With DFT (r2SCAN), we obtain for In<sub>3</sub>NiMg<sub>2</sub> (space group Cmcm) an average volume per atom of 21.5 Å³ per atom. Calculations on ScNi2Sn (space group P63/mmc) with DFT (r2SCAN) yield an average volume per atom of 15.4 Å³ per atom. Experiment gives ScNi2Sn (Fm-3m) a volume of 15.10 Å³/atom (diffraction). With DFT (r2SCAN), we obtain for Au<sub>8</sub>Cr (space group I4/mmm) an average volume per atom of 17.3 Å³ per atom. Calculations on Ca(BC4N4)2·3H2O (space group P-1) with r²SCAN+rVV10 yield an average volume per atom of 13.5 Å³ per atom. Calculations on C<sub>14</sub>H<sub>32</sub>I<sub>4</sub>P<sub>2</sub>Se<sub>2</sub> (space group P-1) with r²SCAN+rVV10 yield an average volume per atom of 11.7 Å³ per atom. With r²SCAN+rVV10, we obtain for Sb<sub>3</sub>TeI<sub>7</sub> (space group P3m1) an average volume per atom of 39.6 Å³ per atom. Calculations on Al<sub>5</sub>Mg<sub>2</sub> (space group C2/c) with DFT (r2SCAN) yield an average volume per atom of 17.6 Å³ per atom. With DFT (r2SCAN), we obtain for GaInBi<sub>2</sub>O<sub>6</sub> (space group P2<sub>1</sub>/c) an average volume per atom of 12.7 Å³ per atom. Calculations on ordered Mg<sub>0.5</sub>Zn<sub>0.5</sub>Te (space group Pmc2<sub>1</sub>) with r²SCAN+rVV10 yield an average volume per atom of 30.8 Å³ per atom. Calculations on ZnRhMg<sub>2</sub>Sr (space group P4/mmm) with DFT (r2SCAN) yield an average volume per atom of 24.2 Å³ per atom. With DFT (r2SCAN), we obtain for SnNbSe2 (space group R-3m) an average volume per atom of 23.9 Å³ per atom. Calculations on Eu4Bi3 (space group I-43d) with r²SCAN+rVV10 yield an average volume per atom of 33.7 Å³ per atom. With r²SCAN+rVV10, we obtain for CoGd<sub>5</sub>Sb<sub>2</sub> (space group Pnma) an average volume per atom of 26.9 Å³ per atom. Calculations on GaZnIrCo (space group F-43m) with DFT (r2SCAN) yield an average volume per atom of 13.0 Å³ per atom. Calculations on SnPdPu (space group P6<sub>3</sub>/mmc) with DFT (r2SCAN) yield an average volume per atom of 21.4 Å³ per atom. Calculations on Rh<sub>7</sub>La<sub>3</sub>P<sub>4</sub> (space group C2/m) with DFT (r2SCAN) yield an average volume per atom of 17.1 Å³ per atom.